We ran PET-OMat-S (machine-learned potential) on Y2Lu5GaN8 (yttrium lutetium gallium nitride) in #123 and found that its single-crystal elastic constant C44 is 124.3 GPa, its ν (Hill average) is 0.197, its longitudinal wave velocity of the polycrystalline aggregate is 5.860 km s⁻¹, its transverse wave speed cT in a polycrystalline solid is 3.600 km s⁻¹ and its Debye temperature derived from elastic moduli is 497.4 K.
We ran PET-OMAD-S (machine-learned potential) on V2WP3 (vanadium tungsten phosphide) in #190 and found that its single-crystal elastic constant C44 is 207.7 GPa, its ν (Hill average) is 0.230, its longitudinal wave velocity of the polycrystalline aggregate is 6.925 km s⁻¹, its transverse wave speed cT in a polycrystalline solid is 4.101 km s⁻¹ and its Debye temperature derived from elastic moduli is 569.9 K.
We ran PET-OMAD-S (machine-learned potential) on ordered Ta0.25Nb0.75N in #187 and found that its single-crystal elastic constant C44 is 187.7 GPa.
When BiSbTe3 in #160 is calculated with PET-OMAD-S+D3(BJ) (machine-learned potential), the single-crystal elastic constant C44 is 38.58 GPa and the ν (Hill average) is 0.306.
We ran PET-OMat-S (machine-learned potential) on MoCrC2 (molybdenum chromium carbide) in #194 and found that its single-crystal elastic constant C44 is 280.1 GPa.
We ran MACE-MPA-0 (machine-learned potential) on Mg2HfZrO6 in P4/mmm and found that its single-crystal elastic constant C44 is 30.22 GPa, its ν (Hill average) is 0.356, its longitudinal wave velocity of the polycrystalline aggregate is 7.097 km s⁻¹, its transverse wave speed cT in a polycrystalline solid is 3.352 km s⁻¹ and its Debye temperature derived from elastic moduli is 469.3 K.
We ran SevenNet-l3i5 (machine-learned potential) on In3Sb2As in #156 and found that its single-crystal elastic constant C44 is 12.66 GPa, its ν (Hill average) is 0.343, its Vickers hardness (empirical model) is 2.132 GPa, its longitudinal wave velocity of the polycrystalline aggregate is 3.319 km s⁻¹, its transverse wave speed cT in a polycrystalline solid is 1.624 km s⁻¹ and its Debye temperature derived from elastic moduli is 167.2 K.
When ordered Zn0.5Hg0.5Te in #156 is calculated with LDA, the single-crystal elastic constant C44 is 15.74 GPa, the ν (Hill average) is 0.333, the longitudinal wave velocity of the polycrystalline aggregate is 3.236 km s⁻¹, the transverse wave speed cT in a polycrystalline solid is 1.621 km s⁻¹ and the Debye temperature derived from elastic moduli is 173.2 K.
When the Ni-Cu-Al compound Ni3Cu3Al2 in #115 is calculated with EAM (force field), the single-crystal elastic constant C44 is 44.78 GPa, the ν (Hill average) is 0.326, the longitudinal wave velocity of the polycrystalline aggregate is 3.720 km s⁻¹, the transverse wave speed cT in a polycrystalline solid is 1.891 km s⁻¹ and the Debye temperature derived from elastic moduli is 270.6 K.
Measurements on YAlO3 (Pnma) find a longitudinal speed of sound of 8.13 km/s (at room temperature, from the elastic moduli and density). Measurements on YAlO3 (perovskite structure, Pnma) find a transverse speed of sound of 4.57 km/s (polycrystal). We ran MACE-MPA-0 (machine-learned potential) on yttrium orthoaluminate in #155 and found that its single-crystal elastic constant C44 is 68.87 GPa, its ν (Hill average) is 0.311, its longitudinal wave velocity of the polycrystalline aggregate is 7.678 km s⁻¹, its transverse wave speed cT in a polycrystalline solid is 4.024 km s⁻¹ and its Debye temperature derived from elastic moduli is 589.9 K.
When the Ta-Nb-Mo-Co compound TaNb2Mo3Co7 in #160 is calculated with SevenNet-l3i5 (machine-learned potential), the single-crystal elastic constant C44 is 59.25 GPa, the ν (Hill average) is 0.359, the longitudinal wave velocity of the polycrystalline aggregate is 5.704 km s⁻¹, the transverse wave speed cT in a polycrystalline solid is 2.675 km s⁻¹ and the Debye temperature derived from elastic moduli is 379.4 K.
When CrTi6C4Zr in #187 is calculated with PET-OMat-S (machine-learned potential), the single-crystal elastic constant C44 is 37.10 GPa, the ν (Hill average) is 0.367, the longitudinal wave velocity of the polycrystalline aggregate is 6.455 km s⁻¹, the transverse wave speed cT in a polycrystalline solid is 2.955 km s⁻¹ and the Debye temperature derived from elastic moduli is 421.8 K.
When the Ti-W-Ru compound TiW4Ru5 in #123 is calculated with PET-OMAD-S (machine-learned potential), the single-crystal elastic constant C44 is 121.0 GPa, the ν (Hill average) is 0.325, the longitudinal wave velocity of the polycrystalline aggregate is 5.448 km s⁻¹, the transverse wave speed cT in a polycrystalline solid is 2.776 km s⁻¹ and the Debye temperature derived from elastic moduli is 380.4 K.
We ran PET-MAD-S 1.6 (machine-learned potential) on CdBe4S5 (cadmium beryllium sulfide) in #160 and found that its single-crystal elastic constant C44 is 37.94 GPa.
We ran PBEsol on In3P2Sb in #119 (on the lattice of In3As2Sb) and found that its single-crystal elastic constant C44 is 32.04 GPa, its ν (Hill average) is 0.237, its longitudinal wave velocity of the polycrystalline aggregate is 3.922 km s⁻¹, its transverse wave speed cT in a polycrystalline solid is 2.304 km s⁻¹ and its Debye temperature derived from elastic moduli is 243.9 K.
We ran LDA on InAlAsBi in R3m (remark: doubtful) and found that its single-crystal elastic constant C44 is 23.25 GPa, its ν (Hill average) is 0.293, its longitudinal wave velocity of the polycrystalline aggregate is 3.764 km s⁻¹, its transverse wave speed cT in a polycrystalline solid is 2.037 km s⁻¹ and its Debye temperature derived from elastic moduli is 220.1 K.